DFT results

YVOSe$_2$ in C2/m, #12, at 10 GPa by HSE06 -> mean atomic volume 16.4 Å³ per atom
Sc$_2$N in P6$_3$mc, #186, +1.2% (11$\bar{2}$0) biaxial strain by PET-MAD-S 1.6 (machine-learned potential) -> mean atomic volume 16.2 Å³ per atom
Pb$_3$Sn$_3$Se$_2$Te$_4$ in C2/m, #12, -3% (010) biaxial strain by SevenNet-0 (machine-learned potential) -> mean atomic volume 31.2 Å³ per atom
rhombohedral potassium metaniobate in R3m, #160, +0.8% (11$\bar{2}$0) biaxial strain by PET-OMat-S+D3(BJ) (machine-learned potential) -> mean atomic volume 13.5 Å³ per atom; vs measured: unstrained KNbO3 (P4mm): volume 12.98 Å³/atom (diffraction)
MgGa$_2$SiP$_4$ in I$\bar{4}$2m, #121 by PBEsol -> mean atomic volume 20.5 Å³ per atom
stannite Cu2ZnGeSe4 in I-42m by PET-MAD-S 1.6 (machine-learned potential) -> mean atomic volume 21.8 Å³ per atom; vs measured: volume 21.73 Å³/atom (diffraction)
Mg2STe in P3m1, +1.5% biaxial strain in the (0001) plane by rSCAN -> mean atomic volume 28.3 Å³ per atom
Ba$_2$BeAs$_2$ in Cmc2$_1$, #36 by HSE06 -> mean atomic volume 30.7 Å³ per atom